{"compound": "ordered Sn₀.₆Si₀.₃Ge₀.₁", "space_group": "R3m", "method": "PET-OMAD-S (machine-learned potential)", "transverse acoustic velocity v_T in polycrystalline form [km/s]": 2.144, "elastic Debye temperature θ_D [K]": 233.1}
{"compound": "Mg₂CdTi₃Ru₃Ir₃", "space_group": "Imm2", "method": "PBEsol", "ΔE_f [eV/atom]": -0.42}
{"compound": "TaNbVN₃", "space_group": "Cm", "method": "PET-OMAD-S (machine-learned potential)", "ΔE_f [eV/atom]": -1.34}
{"compound": "InSbGeSe4", "space_group": "R3m", "method": "r2SCAN+rVV10", "theoretical density [g/cm3]": 5.932, "average nearest-neighbor distance [Å]": 2.747, "length of lattice vector a [Å]": 3.987, "c [Å]": 38.13, "mean first-shell distance at the Se site [Å]": 2.828}
{"compound": "Zr₂CuAs₄", "space_group": "P4̄m2", "system": "biaxially strained by +1.5% in the (001) plane, cell otherwise fixed", "method": "r²SCAN", "lowest zone-centre optic mode frequency (negative when imaginary) [1/cm]": 80.23}
{"compound": "trigonal BaSi₂", "system": "+1.5% isotropic strain within the (101̄0) plane", "method": "PBEsol", "volume per atom [Å^3/atom]": 24.9, "lab value": "unstrained BaSi2 (P-3m1): volume 25.20 Å³/atom (diffraction)"}
{"compound": "InBiO4", "space_group": "P2/c", "system": "+1.5% biaxial strain in the (001) plane", "method": "r²SCAN", "remark": "without LO-TO splitting", "top zone-centre optical mode [1/cm]": 650}
{"compound": "MgS", "space_group": "F-43m", "method": "HSE06", "computed smallest direct gap [eV]": 4.556}
{"compound": "Ti₄MoWAl₆", "space_group": "C2/m", "system": "uniaxial [010] strain of +1.6%", "method": "PBEsol", "lowest zone-centre optic mode frequency (negative when imaginary) [1/cm]": 122.5}
{"compound": "Na₂AuF", "space_group": "R3̄m", "method": "r2SCAN-L", "volume per atom [Å^3/atom]": 16.3}
{"compound": "YPdP", "space_group": "P6₃/mmc", "system": "in the LaPdP lattice", "method": "PBEsol", "near-Fermi-level density of states (DOS, window half-width ≈ 0.2 eV) [states/eV per atom]": 0.408}
{"compound": "VMoIrAu", "space_group": "Pmmm", "method": "PBEsol", "Voigt-Reuss-Hill Poisson ratio ν_VRH": 0.275, "polycrystalline P-wave velocity [km/s]": 5.537, "transverse acoustic velocity v_T in polycrystalline form [km/s]": 3.085, "elastic Debye temperature θ_D [K]": 419.1}
{"compound": "Lu₂S₂Te", "space_group": "Immm", "method": "revTPSS", "directional harmonic mean hole mass ⟨1/m_h*⟩⁻¹ [m_e]": 0.310}
{"compound": "MgBe5S2Te4", "space_group": "P3m1", "method": "HSE06", "volume per atom [Å^3/atom]": 21.1}
{"compound": "TeSe2", "space_group": "R-3m", "system": "+1.5% uniaxial strain along [1-100]", "method": "PET-OMAD-S+D3(BJ) (machine-learned potential)", "strain-induced change in total energy [meV per atom]": 0.614, "axial stress under uniaxial loading (tensile positive) [GPa]": 0.536}
{"compound": "SrCdOSe", "space_group": "P6₃mc", "method": "MACE-MPA-0 (machine-learned potential)", "isotropic shear modulus μ (Hill approximation) [GPa]": 20.86, "aggregate Young's modulus Y (VRH) [GPa]": 54.58, "single-crystal elastic constant C11 [GPa]": 78.97, "single-crystal elastic constant C12 [GPa]": 35.60, "single-crystal elastic constant C13 [GPa]": 32.63, "single-crystal elastic constant C33 [GPa]": 68.11}